DFT results

compound  space group  system  functional  remark  result  experimental value
LaRhSi3  I4mm, #107  (100)-oriented surface, 6.4 Å thick layer  DFT (PBE)  doubtful: the k-mesh, or the interpolation on it, may be too coarse  density of states within about 0.2 eV of the Fermi level 0.416 states/eV per atom  -
rock-salt ScN  -  (110)-oriented surface, 9.6 Å thick layer  DFT (PBE)  -  surface energy 2.60 J/m2  -
Ti2PdZn  P4mm, #99  indium-on-zinc substitution, 1-in-8 replacement  DFT (PBE)  -  density of states within about 0.4 eV of the Fermi level 0.691 states/eV per atom  -
ZrPtS2Se2  Pm  sheet, 1 layer  HSE06@PBE  doubtful  ionization potential 6.20 eV  -
Pb3SnI8  -  2D slab  PBE+D3  -  computed band gap 2.15 eV  -
Ta5NbN6  Pm, #6  neutral niobium-on-tantalum antisite defect (site 3 of 5), 24 atoms per supercell, pure elements as reference  DFT (PBEsol)  -  formation energy 0.01 eV  -
rhombohedral graphite (C)  R-3m  neutral Li interstitial, under -0.75% of biaxial strain in the (0001) plane, 32-atom cell, from the pure elements  r2SCAN+rVV10  doubtful: it includes the strain energy of another functional's geometry  formation energy 0.07 eV  -
ZrCoH3  Cmcm  (100) surface, 5.3 Å film  DFT (PBE)  -  density of states within about 0.2 eV of the Fermi level 0.401 states/eV per atom; spin polarisation near the Fermi level 1.08 %; largest spin moment on one atom 0.939 μB  -
wurtzite CdTe  P63mc  -  DFT-LDA  -  computed band gap 0.34 eV  CdTe (P63mc): band gap = 1.47 eV (film, UV-Vis absorption)
MoWO6  P4mm  neutral W vacancy, 32-atom cell, from the pure elements  DFT (PBE)  -  formation energy 17.92 eV  -
rock-salt ZnO  Fm-3m  (001) surface, 8.5 Å film  PET-OMat-S (machine-learned potential)  -  surface energy 0.57 J/m2  -
Sc2InN3  I4/mmm, #139  (110)-oriented surface, 6.8 Å thick layer  DFT-LDA  doubtful: it includes the strain energy of another functional's geometry  surface energy 1.29 J/m2  -
Ni5AgIn6  Pmmm, #47  cadmium-on-indium substitution (next to 2 Ag and 4 Ni), 16.7% Cd substitution  DFT (PBE)  -  density of states within about 0.4 eV of the Fermi level 0.578 states/eV per atom  -
MgAg3  I4/mmm, #139  (100)-oriented surface, 10.2 Å thick layer  PW91  -  density of states within about 0.2 eV of the Fermi level 0.389 states/eV per atom  -
CuZr2  -  (001)-oriented film, around 11 Å in thickness  optB86b-vdW  -  work function 4.16 eV  -
β-Si3N4  P6_3/m, #176  oxygen-on-nitrogen substitution (site 1 of 2), 1-in-16 replacement  DFT-LDA  -  computed widest gap near the Fermi level 3.920 eV; computed gap between filled and empty levels 0.000 eV  undoped Si3N4 (amorphous): band gap = 5.0 eV (298 K)